beta-Ge3N4 in P63/m | PET-OMat-S (machine-learned potential) | formation enthalpy -0.10 eV/atom; vs lab value: Ge3N4 (phase not stated): formation enthalpy -65.3 kJ/mol (298 K)
PbCdSnTe3 in Cm, +3% uniaxial strain along [100] | DFT (PBE) | calculated Eg 0.00 eV
Pt2Re2S7Se in P3m1 | DFT (r2SCAN) | magnetic moment 0.07 μB/atom
tetragonal Cs2AgF4 in I4/mmm | optB88-vdW | calculated Eg 0.00 eV; vs lab value: Cs2AgF4 (phase not stated): optical gap 2.2 eV (charge-transfer absorption, optical absorption)
cubic GeNiSi in F-43m, in the unit cell of CoNiSi | WC | magnetic moment 0.00 μB/atom
monoclinic In2AlN3 in C2/m, in the unit cell of Y2AlN3 | DFT (PBE) | density of states within about 0.4 eV of the Fermi energy 0.049 states/eV per atom
orthorhombic Ag6InSn in Pmm2, (100) plane strained biaxially by +1.5% | DFT (r2SCAN) | cell parameter a 2.978 Å | length of lattice vector b 9.635 Å | c-axis length 5.435 Å | ρ_calc 9.377 g/cm^3 | mean nearest-neighbor separation 2.909 Å | shortest Ag–neighbor distance in the first coordination shell 2.874 Å
β-Pd3Mg in Pm-3m | MACE-MPA-0 (machine-learned potential) | volume 15.9 Å³ per atom
tetragonal Cs2LiBiCl6 in P4/mmm | DFT (PBEsol) (remark: without LO-TO splitting) | highest optical phonon frequency at Γ 254 cm^-1
hexagonal ordered Mg0.2Zn0.8O in P6_3mc | HSE06@PBE | calculated Eg (direct) 2.888 eV; vs lab value: Mg0.2Zn0.8O (wurtzite, P63mc): band gap 3.58 eV (film, 300 K, UV-Vis transmittance and reflectance)
NiCO3 in R-3c, -0.5% biaxial strain in the (0001) plane | DFT (PBEsol) | max. atomic spin moment ms 1.515 Bohr magnetons; vs lab value: NiCO3 (R-3c): ordered moment 1.9 μB (for Ni, at 4.5 K, by neutron diffraction, on a powder)
trigonal Zr2S2SeTe in P3m1 | optB88-vdW | density of states within about 0.2 eV of the Fermi energy 0.219 states/eV per atom